First-principles data

Compound & Symmetry & System & Method & Calculated energy gap [eV] & lab value \\
\hline
Ba4NiO5 & I4/m & non-spin-polarized & r²SCAN & 0.31 & - \\
Zn3BeTe4 & P3m1 & - & HSE & 2.58 & - \\
Cs15KLi16Co7O28(CO4) & P1 & - & r²SCAN+U & 1.37 & - \\
Rb2CuAs & Cmcm & - & HSE & 1.80 & - \\
BaBi2Te4 & Pnma & - & HSE & 1.31 & - \\
NaAgNi2V2O8 & P-1 & - & HSE & 3.77 & - \\
RbK2GaO(O2)2 & Cmc21 & - & r²SCAN & 3.03 & - \\
HfGe2O6 & C2/c & - & r²SCAN+rVV10 & 4.61 & - \\
TlAl3(BO3)4 & R32 & - & G0W0 with spin-orbit coupling & 4.31 & - \\
wurtzite AlAs & P63mc & - & G0W0 with spin-orbit coupling & 2.66 & AlAs (F-43m): band gap 2.16 eV (approximate) \\
CuMg(SO4)F & P-1 & - & an optimally tuned hybrid with spin-orbit coupling & 6.30 & - \\
Sr2MgCdAs2Se & R3m & - & r²SCAN & 1.43 & - \\
Ca2Sc2O5 & Cmcm & - & r²SCAN & 3.74 & - \\
AsI3 & R-3 & - & HSE & 2.83 & band gap 2.08 eV (293 K, indirect, optical absorption) \\
GaTaO4 & I41md & - & HSEsol & 4.02 & GaTaO4 (P2/c): band gap 4.61 eV (powder, diffuse reflectance) \\
Bi8In3RuTa4O27F & P1 & - & HSE & 1.57 & - \\
AlTe & P63/mmc & - & HSE & 1.47 & - \\
Li3As4O12 & C2/m & - & HSE & 1.65 & - \\
chalcopyrite-type CuPN2 & - & - & DD-r²SCANH with spin-orbit coupling & 3.51 & - \\
Mg2In3S6 & P1 & - & HSE & 3.10 & - \\
NaMn15Se15At & C2 & - & HSE & 2.98 & - \\
NaY2Se3 & P63/mmc & - & r²SCAN & 0.00 & - \\
ScInS2 & R-3m & - & r²SCAN+rVV10 & 0.55 & - \\
Li2MgSnSe4 & Aem2 & - & HSE & 2.65 & Li2MgSnSe4 (orthorhombic diamond-like, Pmn21): band gap 2.62 eV (powder, 300 K, UV-vis-NIR diffuse reflectance) \\
TiNi5Te2 & I4/mmm & no spin & r²SCAN & 0.00 & - \\
Cs4BaCaH8 & P4/nmm & - & DD-r²SCANH with spin-orbit coupling & 3.25 & - \\
2H-WTe2 & - & - & HSE & 1.24 & WTe2 (1T', 6-layer polytype): band gap 0.06 eV (quantum spin Hall monolayer on bilayer graphene/6H-SiC, ARPES) \\
Ga4Te3Se & P63/mmc & - & HSE & 1.04 & - \\
Ba2(PO4)Br & Pbcm & - & HSE & 5.92 & - \\
Ca3CdO4 & Pm-3m & - & HSE & 2.63 & - \\
MgO & P63/mmc & - & DD-RSH-CAM & 8.24 & MgO (Fm-3m): band gap 7.8 eV \\
ScCo2P2 & I4/mmm & - & r²SCAN & 0.00 & - \\